{"formula": "Ba2Ti3Ta4O18", "sg": "P2_1/c, #14", "xc": "hybrid DFT (HSE06)", "calculated E_g (direct) [eV]": 4.63, "calculated band gap in the presence of spin-orbit coupling [eV]": 4.55, "calculated smallest same-k valence-to-conduction gap with SOC [eV]": 4.62}
{"formula": "C4SBr4", "sg": "Pc, #7", "xc": "r2SCAN+rVV10", "calculated E_g (direct) [eV]": 3.01}
{"formula": "C15H14O5", "sg": "P2_1, #4", "xc": "r2SCAN+rVV10", "calculated E_g (direct) [eV]": 3.27}
{"formula": "K2MgGeTe4", "sg": "I-42m, #121", "xc": "hybrid DFT (HSE06)", "calculated E_g (direct) [eV]": 1.43, "calculated band gap in the presence of spin-orbit coupling [eV]": 1.19, "calculated smallest same-k valence-to-conduction gap with SOC [eV]": 1.41}
{"formula": "Sb2SeS2", "sg": "C2/m", "xc": "r2SCAN+rVV10", "calculated E_g (direct) [eV]": 1.13, "calculated band gap in the presence of spin-orbit coupling [eV]": 1.05, "experimental value": "Sb2SeS2 (alloy, Pnma): band gap = 1.42 eV (film, optical transmission)"}
{"formula": "K2C2O4", "sg": "Pbam", "xc": "DFT (r2SCAN)", "calculated E_g (direct) [eV]": 3.15}
{"formula": "GaMo4Te4Se4", "sg": "F-43m, #216", "xc": "hybrid DFT (HSE06)", "calculated E_g (direct) [eV]": 1.10}
{"formula": "Cs2AgCaBr5", "sg": "Cmc2_1, #36", "xc": "r2SCAN+rVV10", "calculated E_g (direct) [eV]": 3.31}
{"formula": "Cs2PuCl4F2", "sg": "C2/m, #12", "xc": "hybrid DFT (HSE06)", "calculated E_g (direct) [eV]": 3.24}
{"formula": "C12H6N2O4Pb", "sg": "Pmn2_1, #31", "xc": "hybrid DFT (HSE06)", "calculated E_g (direct) [eV]": 3.17, "calculated band gap in the presence of spin-orbit coupling [eV]": 3.14, "calculated smallest same-k valence-to-conduction gap with SOC [eV]": 3.14}
{"formula": "Tl3ErTm2Te6", "sg": "C2/m", "xc": "hybrid DFT (HSE06)", "remark": "4f levels left out", "calculated E_g (direct) [eV]": 1.49, "calculated band gap in the presence of spin-orbit coupling [eV]": 0.83, "calculated smallest same-k valence-to-conduction gap with SOC [eV]": 1.23}
{"formula": "Ce2UTaN6", "sg": "P2_1/c, #14", "xc": "hybrid DFT (HSE06)", "calculated E_g (direct) [eV]": 0.93}